## CoPtPd2Si5 (space group P3m1), +3% uniaxial deformation along [0001]
HSEsol+SOC results
computed band gap: 0.0 eV

## HfTiAsSb (space group P63mc)
hybrid DFT (HSE06) results
density of states within about 0.4 eV of the Fermi level: 0.429 states/eV per atom

## Mg3Zn3Se5Te (space group P3m1)
SevenNet-l3i5 (machine-learned potential) results
remark: without LO-TO splitting
highest zone-center phonon: 288 cm⁻¹

## Mg2SiSe4 (space group P-3m1)
TPSSh results
computed smallest direct gap: 2.176 eV
median energy of the optical transitions: 6.884 eV

## VPd5 (space group Cmmm)
MEAM (force field) results
shear modulus (Hill average): 59.62 GPa
Young's modulus (Hill average): 163.6 GPa
Poisson's ratio (Hill average): 0.372
longitudinal speed of sound in a polycrystal: 5.136 km/s
transverse speed of sound in a polycrystal: 2.320 km/s
elastic Debye temperature: 318.9 K

## Hf3Ge2 (space group P4/mbm)
SG4 results
density of states within about 0.2 eV of the Fermi level: 0.688 states/eV per atom

## Fe6GaGe (space group P4/mmm), -1.5% biaxial strain in the (001) plane
rSCAN results
computed band gap: 0.0 eV

## Sc2HfNiCu2Al3 (space group Amm2), biaxially strained by +2.4% in the (001) plane
DFT-PBEsol results
volume: 16 Å³ per atom

## aluminium tetraoxycarbide (Al4CO4) (space group Cmc21)
hybrid DFT (HSE06) results
remark: doubtful
hole mass (harmonic mean over directions): 5.348 m_e

## IrInF6 (space group R-3m)
DFT (r2SCAN) results
electron effective mass: 0.96 electron masses

## CrRu (space group Pm-3m)
rSCAN results
density of states within about 0.2 eV of the Fermi level: 1.362 states/eV per atom
mean Fermi velocity: 2.723 10⁵ m/s
spin polarisation near the Fermi level: 87.41 %
largest spin moment on one atom: 2.429 μB

## Sr2Ag2CoO2Se2 (space group I4/mmm)
DFT-PBEsol results
density of states within about 0.2 eV of the Fermi level: 0.469 states/eV per atom
spin polarisation near the Fermi level: -85.05 %
shear modulus (Hill average): 33.08 GPa
Young's modulus (Hill average): 86.80 GPa
elastic constant C11: 127.1 GPa
elastic constant C12: 81.54 GPa

## C14H14PtO16 (space group P-1)
rVV10 results
volume: 10 Å³ per atom

## chalcopyrite cadmium silicon diarsenide, under uniaxial strain of +2% in the [001] direction, other dimensions fixed
hybrid DFT (HSE06) results
electron effective mass: 0.08 electron masses

## caesium iodate (CsIO3) (space group R3m), biaxially strained by -1.6% in the (0001) plane
BLYP results
volume: 23 Å³ per atom
expt.: unstrained CsIO3 (R3m): volume 20.37 Å³/atom (296 K, diffraction)

## Pt2Ni3TiAl6 (space group Amm2)
DFT-PBEsol results
volume: 13 Å³ per atom

## ordered Zr0.75Ti0.25Sb0.5As0.5 (space group P-3m1), P3m1 ordered phase, 5% dissimilar pairs
DFT (r2SCAN) results
volume: 22 Å³ per atom

## W4Ta3ReSn4 (space group Amm2)
r²SCAN+rVV10 results
density of states within about 0.4 eV of the Fermi level: 0.496 states/eV per atom

## NbSn2S6 (space group C2/m)
r²SCAN+D3(BJ) results
formation energy: -0.7 eV per atom

## ordered Al0.75Ga0.25 (space group Pm-3m)
HISS results
mean Fermi velocity: 14.57 10⁵ m/s
shear modulus (Hill average): 13.28 GPa
Young's modulus (Hill average): 37.70 GPa
elastic constant C11: 88.88 GPa
elastic constant C12: 72.72 GPa
elastic constant C44: 18.52 GPa

## ScBiS3 (space group R3c), biaxially strained by +2% in the (0001) plane
vdW-DF2 results
hole mass (harmonic mean over directions): 1.061 m_e

## Mg3ZnGe2Si2O12 (space group P1)
HSE06@PBE results
computed smallest direct gap: 5.265 eV

## Ta2TiSi2C5 (space group P3m1)
r²SCAN+rVV10 results
density of states within about 0.2 eV of the Fermi level: 0.291 states/eV per atom

## ordered Cd0.2Hg0.8Se (space group I-4)
vdW-DF2 results
formation energy: -0.1 eV per atom